First-principles data

| crystal | space group | system | theory | remark | result | lab value |
|---|---|---|---|---|---|---|
| tellurium | P3121 | +2.4% [0001] uniaxial strain | HSE | - | calculated minimum direct band gap 0.749 eV; ΔE vs. the undeformed cell 2.599 meV atom⁻¹; applied uniaxial stress (σ > 0 for tension) 0.952 GPa | unstrained Te (P3121): band gap = 0.35 eV (300 K) |
| epsilon-tantalum mononitride | P-62m | [1-100], [11-20] shear strain component = +2.4% | r²SCAN | - | average nearest-neighbour interatomic distance 2.081 Å; smallest first-neighbour distance of nitrogen 2.034 Å; largest N–ligand distance in the first coordination shell 2.175 Å | - |
| Au2SiSe3 | Cmc21 | - | r²SCAN | - | hole effective mass (harmonic mean over directions) 0.792 mₑ | - |
| ordered W1.5Mo0.5Si | Fmm2 | - | CHGNet 0.3.0 (machine-learned potential) | - | atomic volume 14.7 Å^3/atom | - |
| CdLaCuAsP | Cm | - | PET-OMAD-S (machine-learned potential) | - | shear modulus (VRH average) 14.19 GPa; Young's modulus (Voigt–Reuss–Hill average) 39.59 GPa; Poisson's ratio (Voigt–Reuss–Hill average) 0.395; longitudinal wave speed cL in a polycrystal 3.542 km/s; aggregate shear-wave velocity VS 1.476 km/s; Debye temperature ΘD from the average sound velocity 178.9 K | - |
| RbLiGeF6 | P312 | (11-20) plane strained biaxially by +2% | HSE | - | calculated E_gap 8.56 eV | - |
| ordered Si0.5Ge0.5 | P-6m2 | (10-10) plane strained biaxially by +0.75% | PET-MAD-S 1.6 (machine-learned potential) | without LO-TO splitting | highest phonon wavenumber at q = 0 (without LO–TO splitting) 458 1/cm | Si0.5Ge0.5 (diamond-type random alloy, Fd-3m): highest zone-centre phonon = 490 cm⁻¹ (film, 300 K, Raman scattering) |
| KCdCrBr6 | P312 | (0001) plane strained biaxially by -0.5% | HSE | - | net magnetization 0.33 μB/atom | - |
| Ba2IrO4 | P2/m | - | optB88-vdW | - | DOS near EF (about ±0.2 eV) 0.563 states/eV per atom; spin polarisation in the vicinity of the Fermi level -61.50 %; highest spin moment of any atom 0.507 μ_B | Ba2IrO4 (I4/mmm): ordered moment = 0.34 μB (for Ir, muon spin rotation) |
| Si2H2Cl4 | P21/c | - | rVV10 | without LO-TO splitting | highest phonon wavenumber at q = 0 (without LO–TO splitting) 2212 1/cm | - |
| AgNiI4 | C2 | - | GGA-PBEsol | - | calculated E_gap 0.00 eV | - |
| AgAlGeS4 | I-4 | -2% [001] uniaxial strain | HSE | doubtful | conduction-band effective mass 0.88 mₑ | - |